DFT results

1. tetragonal BaPbO3 in I4/mcm, +2% biaxial strain in the (100) plane: LDA (VWN) (remark: doubtful: the gap is so narrow that the bands may be crossed or inverted) computed minimum vertical band gap 0.150 eV
2. Sn4CdSeTe4 in R3m: HSE12 computed minimum vertical band gap 0.521 eV, directionally averaged hole effective mass (harmonic mean) 0.567 m0
3. tetragonal AgAl3As2Se2 in P-4m2, #115: r2SCAN+D3(BJ)-ATM computed minimum vertical band gap 1.705 eV
4. tetragonal MgCd4O5 in I-4, #82: PBEsol+D3(BJ) computed minimum vertical band gap 0.235 eV
5. tetragonal Cs2CaI4 in I4/mmm, #139, (001) biaxial strain, ε = +0.8%: HSE06 computed minimum vertical band gap 4.914 eV
6. open-framework Si (Si24) in Cmcm, +0.5% biaxial strain in the (010) plane: r2SCAN computed minimum vertical band gap 0.775 eV; vs measured: unstrained Si (Cmcm): smallest direct gap = 1.51 eV (single crystal, optical absorption)
7. BaSrSn2N4 in I-4, +1% uniaxial strain along [110], other dimensions held: PBEsol computed minimum vertical band gap 1.192 eV
8. trigonal HgB2C8N8 in P-3m1, #164, (0001) biaxial strain, ε = -1.5%: HSE06+D3 computed minimum vertical band gap 6.436 eV, strain energy per atom 1.137 meV atom⁻¹, mean in-plane stress σ∥ (positive = tensile) -0.651 GPa
9. trigonal Cs3FI2 in P-3m1, #164: TASK computed minimum vertical band gap 6.749 eV
10. Cd4S2SeTe in Cm: HSE06 computed minimum vertical band gap 1.418 eV
11. cubic perovskite cesium magnesium chloride: MN12-SX computed minimum vertical band gap 6.204 eV; vs measured: CsMgCl3 (P63/mmc): band gap = 8.5 eV
12. monoclinic KRbCdZn2Se4 in Cm, #8, using the KRbMgZn2Se4 cell parameters: HSE06 computed minimum vertical band gap 2.339 eV
13. orthorhombic Ba4SSe3 in Cmmm, #65, (100) biaxial strain, ε = -1.2%: r2SCAN-L computed minimum vertical band gap 2.220 eV
14. monoclinic CsAlSe3 in Cc, #9: r2SCAN computed minimum vertical band gap 2.213 eV
15. wurtzite indium nitride: HSE06 computed minimum vertical band gap 0.735 eV; vs measured: band gap = 0.69 eV (wurtzite, 0 K)
16. trigonal magnesium oxide (MgO) in P3m1, #156, using the ZnO cell parameters: PBEsol computed minimum vertical band gap 3.597 eV; vs measured: unstrained MgO (magnesia, Fm-3m): band gap = 7.8 eV
17. Mg2ZnN2 in I4/mmm, at 8 GPa: r2SCAN computed minimum vertical band gap 0.648 eV
18. Ag2ZnSnS4 in I-42m, -0.5% biaxial strain in the (110) plane: HSE06 computed minimum vertical band gap 1.389 eV, strain energy per atom 0.377 meV atom⁻¹, mean in-plane stress σ∥ (positive = tensile) -0.516 GPa
19. monoclinic silver plumbite (Ag2PbO2) in C2/c, #15, (010) biaxial strain, ε = -1.2%: r2SCAN computed minimum vertical band gap 1.938 eV
20. CsH2N in P21/m: HSE06 computed minimum vertical band gap 3.417 eV
21. orthorhombic Ga3PN2 in Cmc21, #36: TASK computed minimum vertical band gap 2.975 eV
22. antifluorite dimagnesium carbide, (110) biaxial strain, ε = +0.75%: B3LYP computed minimum vertical band gap 2.763 eV
23. Na2Ga2Se3Te in C2: HSE06 computed minimum vertical band gap 2.680 eV
24. wurtzite silicon carbide: HSE06 computed minimum vertical band gap 5.117 eV; vs measured: SiC (cubic, F-43m): smallest direct gap = 6.0 eV (300 K)